First-principles data

With r2SCAN, we obtain for rhombohedral Fe₈TaZr₃ in R3m a formation energy of -0.2 eV per atom.

Calculations on orthorhombic Ca₂Ge with r2SCAN yield an electron-phonon coupling strength calculated with r2SCAN for 0.05 added electrons per atom of 0.21, an α²F-weighted log-average phonon energy from r2SCAN with 0.05 excess electrons per atom of 12.6 meV, a r2SCAN superconducting transition temperature from anisotropic theory with 0.05 added electrons per atom of 0.0 K and a Tc at 0.05 e/atom electron doping (r2SCAN) of 0.0 K.

With r2SCAN+rVV10, we obtain for orthorhombic Ac₄AsTe₃ in Cmmm a formation energy of -1.8 eV per atom.

With r2SCAN, we obtain for monoclinic GaNa₃F₆ in P2₁/c a magnetization M of 0.0 Bohr magnetons per atom.

Calculations on tetragonal Al₂Pd₂La in P4/nmm with phonons alone in r2SCAN, at 300 K yield a r2SCAN electron mean free path at 300 K of 2.9 nm.

Calculations on the orthorhombic PdNb₂(001) surface in Fmmm with r2SCAN yield a γ_surf of 1.9 J m-2.

Calculations on the hexagonal InPtLa(11-21) surface in P-62m with r2SCAN yield a γ_surf of 1.0 J m-2.

With r2SCAN, we obtain for the (120) surface of CaGa2S4 in P21/c a γ_surf of 0.5 J m-2.

With r2SCAN, we obtain for the tetragonal TlPd₆Mn(112) surface in I4mm a γ_surf of 1.4 J m-2.

Calculations on monoclinic Ga₂Ag₂SeS₃ in C2 with r2SCAN yield a κL along a at 300 K (BTE, r2SCAN) of 0.79 W m⁻¹ K⁻¹, a lattice contribution to the thermal conductivity along b at 300 K (Boltzmann transport, r2SCAN meta-GGA) of 0.80 W m⁻¹ K⁻¹, a lattice thermal conductivity κL in the c direction at 300 K from the phonon BTE with the r2SCAN functional of 0.85 W m⁻¹ K⁻¹, a thermal-conductivity-weighted median phonon mean free path at 300 K from r2SCAN BTE calculations of 8.3 nm, a direction-averaged phonon thermal conductivity of the isotopically pure crystal at 300 K from the Boltzmann transport equation with r2SCAN of 0.80 W m⁻¹ K⁻¹ and a τ_4ph⁻¹/τ_tot⁻¹ for heat-carrying modes (r2SCAN-BTE, T = 300 K) of 27.0 %.

Calculations on HfTi3C4 in Cmmm with r2SCAN yield a density ρ of 7.14 g/cm3, a decomposition energy (negative if stable) of 42 meV per atom, an energy of cohesion of 7.32 eV per atom and a DOS at EF of 0.13 per eV per atom.

Experiment gives ThGe (Fm-3m) a density of 9.15 g/cm³ (NaCl type, pycnometry). With r2SCAN, we obtain for NaCl-type ThGe a density ρ of 8.95 g/cm3, a decomposition energy (negative if stable) of -157 meV per atom, an energy of cohesion of 5.81 eV per atom and a DOS at EF of 0.23 per eV per atom.

With r2SCAN, we obtain for orthorhombic NiW₂B₂ in Immm a ρ0λ of 17.7 10⁻¹⁶ Ω m², a resistivity times electron mean free path along the axis where the product is smallest of 17.4 10⁻¹⁶ Ω m², a highest ρλ among the transport axes of 18.2 10⁻¹⁶ Ω m² and a transport spin polarisation Pt (negative for minority spin) of 0.00 %.

With r2SCANh, of the electrons alone, at long wavelengths, we obtain for LuZnGaO4 in R3m a birefringence Δn of 0.017 and a refraction index of 1.931.

Calculations on triclinic MgMn₂P₂O₈ in P-1 (temperature: 300) with Boltzmann equation in PET-OMat, on a structure that the potential relaxed and DFT didn't (remark: without scattering by spins) yield a bb component of the lattice thermal conductivity tensor at 300 K (BTE with MLIP force constants) of 3.77 W m⁻¹ K⁻¹ and a lattice thermal conductivity along [001] at 300 K obtained by solving the BTE with MLIP force constants of 2.89 W m⁻¹ K⁻¹.

Calculations on orthorhombic GaDy₃S₆ in Cmc2₁ with r2SCAN yield a compression modulus of 71 GPa.

With HSE06, we obtain for monoclinic Ag₂TeSe₂ in C2/m a calculated bandgap of 0.0 eV.

With the free ion's multiplets, we obtain for hexagonal PdSm₂As₂ in P6₃/mmc an effective magnetic moment of the free f ion at 300 K of 1.6 Bohr magnetons.

With r2SCAN, we obtain for the trigonal MnSrTeO₆(0001) surface in P312 a γ_surf of 1.0 J m-2.

In the lab, BaZrO3 (Pm-3m) shows a smallest direct gap of 4.86 eV (cubic perovskite, UV-visible transmittance) and a band gap of 5.3 eV (cubic perovskite). Calculations on cubic BaZrO3 in Pm-3m with HSE06 yield a calculated smallest direct gap of 4.98 eV and a calculated Eg (with SOC) of 4.68 eV.

With r2SCAN, we obtain for triclinic Al₂Au₃Cu₄ in P-1 a mean atomic volume of 14 Å3/atom.

Calculations on cubic GaBa₃O in Pm-3m with r2SCAN+rVV10 yield a mean atomic volume of 31 Å3/atom.

With Boltzmann equation in r2SCAN+rVV10, we obtain for orthorhombic Hg₂MgSe₃ in Imm2 an average phonon broadening relative to mode frequency at 300 K from the BTE with the r2SCAN functional of 9.23 %.

Calculations on tetragonal CrGaNiO₄ in P4₁22 with Boltzmann equation in r2SCAN+U yield a relative contribution of phonon coherences to the lattice thermal conductivity at 300 K (BTE, r2SCAN+U) of 0.99 % and a mean fractional phonon linewidth ⟨Γ/ω⟩ at T = 300 K from r²SCAN+U of 0.6 %.